DFT results

Ti2SiGe [P2/m], -3.6% uniaxial strain along [100], other dimensions held / GGA-PBE (remark: without LO-TO splitting) / highest zone-center phonon frequency 355 cm⁻¹
diamond cubic Si / GW (G0W0@PBE) / theoretical band gap 1.12 eV [lab value: band gap = 1.12 eV (diamond cubic, 300 K, absorptance spectroscopy with Tauc analysis)]
Na₄SrS₂F₂ [P4/mmm, tetragonal] / PBE+D3(BJ) (remark: doubtful) / hole mass (harmonic mean over directions) 1.909 m_e
GaAlAsBi [I212121] / r²SCAN / bulk modulus 57 GPa
IrPdGeSi [Pm, monoclinic], -1.2% (100) biaxial strain / DFT-LDA / longest distance from Pd to its first shell of neighbours 2.940 Å / strain normal to the (100) plane 0.996 %
ZnSnN2 [P-6m2] / PBE+D3(BJ) / volume 14.9 Å³ per atom
BiInSe₃ (bismuth indium selenide), isolated sheet, uniaxially strained in-plane by +2.4%, normal to a shortest lattice vector / DFT-LDA / electron affinity 5.36 eV
GaAl₂Sb₃ (gallium aluminum antimonide) [P3m1, trigonal] / r²SCAN / volume 29.3 Å³ per atom
cubic perovskite PbSnO₃ [Pm3̄m, cubic] / GGA-PBE / volume 14.0 Å³ per atom [lab value: PbSnO3 (Fd-3m): volume = 15.39 Å³/atom (diffraction)]
HgSn₂Zn₃O₆ (mercury tin zinc oxide) [Pmm2, orthorhombic], P = 6 GPa / vdW-DF (remark: doubtful) / density of states within about 0.4 eV of the Fermi level 0.093 states/eV per atom
Ti₅NbN₆ (titanium niobium nitride) [P3̄m1, trigonal], [11̄00] axis strained uniaxially by +0.75% / SevenNet-0 (machine-learned potential) / volume 9.9 Å³ per atom
CuPt-ordered GaAlAs₂, P = 1.5 GPa / GW (G0W0@PBEsol) / theoretical smallest direct gap 1.602 eV
NbIrCoNi intermetallic [Pmmm, orthorhombic] / GGA-PBEsol / lowest optical phonon at the zone centre (negative if imaginary) 152.2 cm⁻¹
Hf₂AgIn intermetallic [P4mm, tetragonal] / PET-OMat-S (machine-learned potential) / volume 21.2 Å³ per atom
HfTa2C3 [Cmmm] / PET-MAD-S 1.6 (machine-learned potential) / formation energy -0.87 eV per atom
GeS₂, isolated sheet / GGA-PBEsol / ionization potential 5.43 eV
CdZn₃Te₄ (cadmium zinc telluride) [Cm, monoclinic], P = 12 GPa / GGA-PBE / mean electron effective mass 0.24 electron masses
Na2ThF6 [P-62m] / r²SCAN / theoretical smallest direct gap 7.366 eV
ScBN₂ [P6̄m2, hexagonal] / vdW-DF-C09 / density of states within about 0.2 eV of the Fermi level 0.463 states/eV per atom / mean Fermi velocity 1.731 10⁵ m/s
FeAg intermetallic [P4/mmm, tetragonal] / MACE-MPA-0 (machine-learned potential) / volume 15.1 Å³ per atom
TiAl₂ intermetallic [Cmmm, orthorhombic], [001] axis strained uniaxially by +0.75% / MEAM (force field) / volume 16.5 Å³ per atom [lab value: unstrained TiAl2 (Cmmm): volume = 16.09 Å³/atom (diffraction)]
face-centered cubic Cu / GGA-PBEsol (remark: doubtful) / longitudinal speed of sound in a polycrystal 5.201 km/s / transverse speed of sound in a polycrystal 2.559 km/s / elastic Debye temperature 381.3 K [lab value: longitudinal speed of sound = 5.01 km/s (approximate), transverse speed of sound = 2325 m/s (298 K, annealed), Debye temperature = 315 K (3-layer polytype, calorimetric, fitted where Cm = half of 3R)]
WNbMo2 [P2/m] / GGA-PBE / density of states within about 0.2 eV of the Fermi level 0.459 states/eV per atom / mean Fermi velocity 7.560 10⁵ m/s
Ga2PAs [P3m1] / HSE03 / theoretical smallest direct gap 1.355 eV [lab value: GaP0.5As0.5 (alloy, F-43m): smallest direct gap = 2.04 eV (polycrystal, 1e+17 carriers per cm³, 300 K, electroreflectance)]
Hf₂SSeTe₂ [P3m1, trigonal] / rev-vdW-DF2 / density 7.508 g/cm³ / mean distance to the nearest neighbour 2.699 Å / lattice constant a 3.795 Å / lattice constant c 12.83 Å / mean distance from the Hf site to its 6 nearest neighbours 2.747 Å
Ba₅P₄ (barium phosphide) [Pnma, orthorhombic], [001] axis strained uniaxially by +0.8% / CHGNet 0.3.0+D3(BJ) (machine-learned potential) (remark: doubtful) / volume 31.8 Å³ per atom [lab value: unstrained Ba5P4 (Pnma): volume = 32.10 Å³/atom (diffraction)]
β-Ag2Te [P21/c], +1.6% biaxial strain in the (010) plane / SCAN (remark: doubtful) / density of states within about 0.4 eV of the Fermi level 0.062 states/eV per atom
Sr₂RuNbO₆ (strontium ruthenium niobium oxide) [I4/m, tetragonal], +0.75% (001) biaxial strain / GGA-PBEsol / net magnetic moment 0.10 μB per atom
Sn₃MoS₂Se₆ [P3m1, trigonal] / rev-vdW-DF2 / density of states within about 0.4 eV of the Fermi level 0.422 states/eV per atom
MgCdSe₂ (magnesium cadmium selenide) [R3m, rhombohedral], +0.5% (101̄0) biaxial strain / GGA-PBE / volume 28.4 Å³ per atom
L12 YPt₃ [Pm3̄m, cubic] / r2SCAN+SOC / elastic constant C44 95.17 GPa / Poisson's ratio (Hill average) 0.316 / longitudinal speed of sound in a polycrystal 4.234 km/s / transverse speed of sound in a polycrystal 2.198 km/s / elastic Debye temperature 283.7 K
Zn₂SSe [P4̄m2, tetragonal], +1.5% (110) biaxial strain / GGA-PBE / lattice constant a 3.951 Å / lattice constant c 5.672 Å / density 4.537 g/cm³ / mean distance to the nearest neighbour 2.411 Å / shortest distance from Se to its first shell of neighbours 2.475 Å / longest distance from Se to its first shell of neighbours 2.475 Å